- tetragonal FeS, ultrathin sheet, 3 ML: rVV10 (remark: doubtful) vacuum work function 4.96 eV
- 2H-S₂Ta in P6₃/mmc, #194, ultrathin sheet, 2 ML: r²SCAN vacuum work function 6.09 eV; vs observed: S2Ta (P63/mmc): work function = 5.6 eV
- SiTi, (100)-oriented film, around 11 angstroms thick, outermost titanium swapped out for hafnium: PBEsol vacuum work function 3.63 eV
- YRu2P2 in I4/mmm, (100) surface, 10.0 Å film: PBEsol vacuum work function 4.25 eV
- fcc Sr(001), 15.0 Å thin film: RPBE vacuum work function 2.42 eV; vs observed: Sr (Fm-3m): work function = 2.59 eV (experimental value quoted from Michaelson's 1977 compilation)
- CNbTa(11-20) in P3m1, #156, 7.8 Å thin film: LDA vacuum work function 3.80 eV
- face-centered cubic Ir(110), 8.2 Å thin film: PBE vacuum work function 4.97 eV; vs observed: work function = 5.42 eV (single crystal, (110) face, recommended value from a review of measurements)
- HfTe2 in P63mc, sheet, 2 layers: vdW-DF-C09 vacuum work function 4.85 eV